DFT (PBEsol) predicts that La2V2C3 (C2/m) has a N(E) within ~0.2 eV of EF of 0.631 states/eV per atom.
HSE06 hybrid DFT predicts that Ti4AuTl3 (P4/mmm, tetragonal) has a calculated band gap Eg of 0.00 eV.
MACE-MPA-0 (machine-learned potential) predicts that CdZn3Se4 (I-42m, tetragonal) has a formation energy per atom of -0.70 eV atom⁻¹.
MGGAC gives Bi2Sn3P6 (R3m) a N(E) within ~0.4 eV of EF of 0.234 states/eV per atom.
mTASK predicts that ScHI2 (R3m, rhombohedral) has a directional harmonic mean hole mass ⟨1/mh*⟩⁻¹ of 1.125 m₀.
PET-MAD-S 1.6 (machine-learned potential) gives Na2TiF6 (P-31m) (on the lattice of Na2ZrF6) a single-crystal elastic constant C44 of 23.23 GPa, a polycrystalline Poisson's ratio ν (Hill average) of 0.239, a longitudinal wave speed cL in a polycrystal of 4.473 km/s, a S-wave velocity of the polycrystalline material of 2.618 km/s and a Debye temperature (elastic) of 360.6 K.
r2SCAN meta-GGA predicts that RbMg2Zn2Bi3 (R-3m, rhombohedral) has a formation energy per atom of -0.28 eV atom⁻¹.
DD-PBE0 predicts that Na2CaHfTe4 (P2/m) (+2% biaxial strain in the (010) plane, other dimensions held) has a calculated minimum direct energy gap of 0.969 eV.
HSE06 hybrid DFT predicts that Sc3In5 (Cmmm) has a N(E) within ~0.2 eV of EF of 0.455 states/eV per atom, a polycrystalline shear modulus in the Voigt-Reuss-Hill approximation of 37.72 GPa, a Young's modulus E in the Hill approximation of 95.55 GPa, a polycrystalline Poisson's ratio ν (Hill average) of 0.267, a longitudinal wave speed cL in a polycrystal of 4.270 km/s and a S-wave velocity of the polycrystalline material of 2.408 km/s.
PET-OMat-S+D3(BJ) (machine-learned potential) predicts that C2H2N4O12 (P2_1/c, monoclinic) ((010) plane strained biaxially by -1.2%) has an energy difference ΔE with respect to the unstrained lattice of 0.202 meV per atom and an average in-plane stress (σxx + σyy)/2 (tensile > 0) of -0.214 GPa.
HSE06+D3 predicts that Zr2TiPtS8 (P2/m, monoclinic) ([010] axis strained uniaxially by +1.2%) has a unit-cell parameter a of 6.130 Å, a lattice parameter b of 3.603 Å, a cell parameter along the c axis of 11.61 Å, a density ρ of 4.417 g/cm³, a ⟨dNN⟩ of 2.471 Å and a shortest center-to-vertex distance in the Ti coordination polyhedron of 2.454 Å.
HSE06+D3(BJ) gives C6H5NSe3 (P2_1/m, monoclinic) (pressurized to 1 GPa) a calculated band gap Eg of 1.24 eV.
PBEsol+U+SOC predicts that CuAl3P2S2 (P-4m2, tetragonal) (remark: doubtful) has an electron effective mass m* of 0.45 m₀.
MS0 predicts that NiAs-type chromium(II) telluride has a formation energy per atom of -0.21 eV atom⁻¹.
DFT (PBEsol) gives Cr4Mo3 (C2/m) a N(E) within ~0.2 eV of EF of 0.769 states/eV per atom.
SG4 gives Si5C (Fmmm) a calculated band gap Eg of 0.00 eV.
HSE06 hybrid DFT gives Mg4IrPdIn2 (P-6m2, hexagonal) (remark: without LO-TO splitting) a highest-frequency Γ mode without LO–TO splitting of 298 cm⁻¹.
SOGGA gives CdHgSn2S4 (I-42m, tetragonal) (remark: doubtful: it includes the strain energy of another functional's geometry) a formation energy per atom of -0.19 eV atom⁻¹.
r2SCAN meta-GGA gives 8H-carborundum (+3.6% shear deformation between [11-20] and [1-100]) an optical transition energy (median) of 7.991 eV, an energy difference ΔE with respect to the unstrained lattice of 8.631 meV per atom and a shear stress τ of 7.436 GPa.
SevenNet-0 (machine-learned potential) gives TiAlCu3 (R3m) (R3m order with 50% unlike pairs) (remark: doubtful: a label or description may not fit the structure that was computed) a total energy with respect to the R3m configuration with 57% unlike-atom pairs of 15.35 meV per atom.
r2SCAN+rVV10 gives Ge2Bi2S5 (P-3m1) (-1.2% biaxial strain in the (0001) plane) a calculated minimum direct energy gap of 0.778 eV.
AM05 gives orthorhombic potassium metaniobate (pressurized to 2.5 GPa) a V/N of 12.7 Å^3/atom. Experiment gives KNbO3 (Amm2) at ambient pressure a volume of 12.94 Å³/atom (diffraction).
r2SCAN meta-GGA predicts that dibismuth tetroxide (C2/c, monoclinic) has a V/N of 14.3 Å^3/atom. As measured, BiO2 (C2/c) has a volume of 13.98 Å³/atom (diffraction).
PET-OMat-S (machine-learned potential) predicts that CoPtAuAgSn4 (Cm, monoclinic) has a polycrystalline shear modulus in the Voigt-Reuss-Hill approximation of 20.40 GPa, a Young's modulus E in the Hill approximation of 56.57 GPa, a polycrystalline Poisson's ratio ν (Hill average) of 0.387, a longitudinal wave speed cL in a polycrystal of 3.304 km/s, a S-wave velocity of the polycrystalline material of 1.421 km/s and a Debye temperature (elastic) of 172.6 K.